Calculated properties

We ran DFT-r2SCAN on CaPdCd [#189] and found that its average volume per atom is 22.3 A^3/atom.
We ran G₀W₀@r2SCAN (with r2SCAN's spin-orbit coupling added) on BiSBr [#156] and found that its theoretical direct QP gap (G₀W₀+SOC) is 1.70 eV and its theoretical direct QP gap minus fundamental QP gap (G_0W_0, SOC included) is 0.02 eV.
We ran rev-vdW-DF2 on KSnF3 [#161] and found that its theoretical band gap is 3.85 eV.
We ran r2SCAN+rVV10 on HfSe3 [#11] and found that its minimum eigenvalue of the hole effective-mass tensor is 0.30 m_e, its highest hole effective mass in any crystal direction is 3.41 m_e, its density of states effective mass of holes mdh is 1.75 m_e, its separation ΔE between the top valence band and the next lower band at the hole band edge is 0.30 eV, its minimum splitting between the top two valence bands near the VBM is 0.00 eV and its splitting between the spin-up and spin-down valence band maxima is 0.00 eV. When it is measured, the hole mass is 0.27 m_e (along b, nano-ARPES).
We ran DFT-r2SCAN on CaIn2P2 [P-3m1] and found that its formation energy per atom is -0.71 eV atom⁻¹.
When Li2HfSb2 [#164] (temperature: 300, grain: 50) is calculated with Boltzmann equation in PET-MAD, on a structure that the potential relaxed and DFT didn't, the relative weight of the Wigner coherence term in κ_lat at 300 K (BTE with an ML interatomic potential) is 2 %, the τ_4ph⁻¹/τ_tot⁻¹ for heat-carrying phonons at T = 300 K (machine-learned potential, Boltzmann equation) is 11 %, the phonon mean free path at 50% cumulative lattice thermal conductivity at 300 K (BTE, machine-learning potential) is 82.7 nm and the average lattice thermal conductivity at 300 K for a grain size of 50 nm (BTE, machine-learning potential) is 1.59 W/(m K).
When K2HfF6 [P-3m1] is calculated with DFT-r2SCAN (remark: without LO-TO splitting), the top zone-centre optical mode is 597 cm⁻¹.
We ran r2SCAN+rVV10 on Sr4SiI4 [#12] and found that its mass density is 4.08 g/cm^3, its signed distance to the hull of all other phases (positive above) is -19 meV/atom and its atomisation energy per atom is 3.56 eV atom⁻¹.
When LaTcSi [#129] is calculated with DFT-r2SCAN, the intrinsic resistivity at 300 K is 74.8 μΩ-cm.
We ran DFT-r2SCAN on NaMgPO4 [#82] and found that its high-frequency dielectric constant is 2.21, its lowest optical phonon frequency at Γ is 131 cm⁻¹ and its max. Gamma-point phonon frequency (incl. LO/TO splitting) is 1132 cm⁻¹.
When LaPdPt2Au2 [#65] is calculated with DFT-r2SCAN, the mass density is 14.59 g/cm^3, the atomisation energy per atom is 5.05 eV atom⁻¹ and the DOS(EF) is 0.403 per eV per atom.
When CsWO3F [#36] is calculated with DFT-r2SCAN, the mass density is 6.34 g/cm^3 and the atomisation energy per atom is 5.61 eV atom⁻¹.
We ran r2SCAN+rVV10 on PbBrCl [#62] and found that its average volume per atom is 27.1 A^3/atom.
When LuTeI [#59] is calculated with derived from a calculation of effective masses (r2SCAN on HSE06+D3's structure, without spin-orbit coupling), the average in-plane hole effective mass (r2SCAN) is 0.32 m_e.
We ran DFT-r2SCAN on ThBi [Fm-3m] and found that its intrinsic resistivity at 300 K is 32.1 μΩ-cm.
We ran r2SCAN+rVV10 on Pb3Br4Cl10 [#12] and found that its lowest optical phonon frequency at Γ is -14 cm⁻¹ and its max. Gamma-point phonon frequency (incl. LO/TO splitting) is 311 cm⁻¹.